Computed values

Calculations on monoclinic Ga2MgSe2Te2 [C2, monoclinic] (under biaxial strain of -1% in the (100) plane) with r2SCAN yield a volume of 28.8 Å³/atom. Calculations on tetragonal intermetallic Zr2Co [I4/mcm, tetragonal] with HISS+SOC yield a volume of 18.3 Å³/atom. In experiments on it, the volume is 18.62 Å³/atom (diffraction). With r2SCAN, we obtain for trigonal TiSi2C3 [P3m1, trigonal] (P = 5 GPa) a volume of 11.0 Å³/atom. Calculations on Fr2PdH6 [Fm-3m] (at 1 GPa) with r2SCAN yield a volume of 20.1 Å³/atom. Calculations on hexagonal BaAgP (barium silver phosphide) [P6_3/mmc, hexagonal] with SCAN+rVV10 yield a volume of 25.6 Å³/atom. In the lab, BaAgP (P63/mmc) shows a volume of 25.76 Å³/atom (diffraction). With PBEsol, we obtain for orthorhombic TiNbTaC3 (titanium niobium tantalum carbide) [Imm2, orthorhombic] a volume of 10.6 Å³/atom. With AM05, we obtain for Au2AlBSe4 [I-4] a volume of 21.9 Å³/atom. Calculations on orthorhombic TaWMo2As4 (tantalum tungsten molybdenum arsenide) [Pmm2, orthorhombic] with r2SCAN+D3(BJ)-ATM yield a volume of 16.3 Å³/atom. With PBEsol, we obtain for tetragonal ordered CaS0.75Se0.25 [P4/mmm, tetragonal] (P = 1 GPa) a volume of 22.7 Å³/atom. With r2SCAN, we obtain for orthorhombic Ge2N2O [Cmc2_1, orthorhombic] a volume of 13.8 Å³/atom. Measurements on Ge2N2O (Cmc21) find a volume of 13.68 Å³/atom (diffraction). Calculations on cubic LiZnSb (lithium zinc antimonide) [F-43m, cubic] with rVV10 yield a volume of 22.3 Å³/atom. With r2SCAN+D3(BJ), we obtain for β-TeO3 a volume of 11.4 Å³/atom. When TeO3 (R-3c) is measured, the volume is 11.35 Å³/atom (diffraction). With r2SCAN, we obtain for orthorhombic Co3Fe3TiTa2Si3 [Imm2, orthorhombic] a volume of 12.1 Å³/atom. With r2SCAN, we obtain for YAgF4 [P4/mmm] a volume of 14.2 Å³/atom. Calculations on Ag2SiTe3 [Cm] with SevenNet-l3i5 (machine-learned potential) yield a volume of 31.1 Å³/atom. Calculations on trigonal ordered Sc0.25Ga0.5Al0.25N [P3m1, trigonal] (under biaxial strain of -4.5% in the (0001) plane) with PBEsol yield a volume of 11.1 Å³/atom. With rev-vdW-DF2, we obtain for monoclinic Y6C3SeS2 [C2/m, monoclinic] a volume of 19.1 Å³/atom. Calculations on monoclinic Rh2SbAsSe2 [P2_1, monoclinic] with SevenNet-l3i5+D3(BJ) (machine-learned potential) yield a volume of 18.6 Å³/atom. With MS0, we obtain for rhombohedral intermetallic Hf2V3Mn [R-3m, rhombohedral] a volume of 15.3 Å³/atom. With PBEsol, we obtain for monoclinic Ca2N2F [C2/c, monoclinic] (under biaxial strain of -2% in the (001) plane) a volume of 14.1 Å³/atom. Calculations on trigonal Ga2InTeSe2 [P3m1, trigonal] (under biaxial strain of +1.2% in the (0001) plane) with MACE-MPA-0+D3(BJ) (machine-learned potential) yield a volume of 28.4 Å³/atom. Calculations on Pd9Cd2In [P-3m1] with HSE12 yield a volume of 16.0 Å³/atom. Calculations on tetragonal ordered WGe0.25Si1.75 [P4mm, tetragonal] with MACE-MPA-0 (machine-learned potential) yield a volume of 13.7 Å³/atom. With PET-OMAD-S (machine-learned potential), we obtain for V2W2CN3 [Pmm2] a volume of 9.4 Å³/atom. Calculations on Li3PO4 [I-42m] with HSE06 yield a volume of 9.6 Å³/atom. Experimentally, Li3PO4 (Pnma) has a volume of 9.89 Å³/atom (diffraction). With PBEsol, we obtain for orthorhombic HfMo3C4 (hafnium molybdenum carbide) [Cmmm, orthorhombic] a volume of 10.6 Å³/atom. With PBEsol, we obtain for rhombohedral CaLa2ZrO6 (calcium lanthanum zirconium oxide) [R-3, rhombohedral] a volume of 14.6 Å³/atom. Calculations on tetragonal ordered InAs0.6Sb0.4 [I-4m2, tetragonal] with PBEsol yield a volume of 30.7 Å³/atom. Calculations on rhombohedral In2S3 (indium sulfide) [R-3c, rhombohedral] (under biaxial strain of +0.5% in the (10-10) plane) with PET-MAD-S 1.6+D3(BJ) (machine-learned potential) yield a volume of 22.1 Å³/atom. In experiments on unstrained In2S3 (R-3c), the volume is 21.83 Å³/atom (diffraction). Calculations on tetragonal Ga2AlN3 (gallium aluminum nitride) [I-4m2, tetragonal] (under biaxial strain of -1.5% in the (110) plane) with mBEEF yield a volume of 10.8 Å³/atom. With PBEsol, we obtain for Ga6NP4As [P3m1] a volume of 19.0 Å³/atom. With SevenNet-0 (machine-learned potential), we obtain for rhombohedral RbNCO [R3m, rhombohedral] a volume of 23.4 Å³/atom.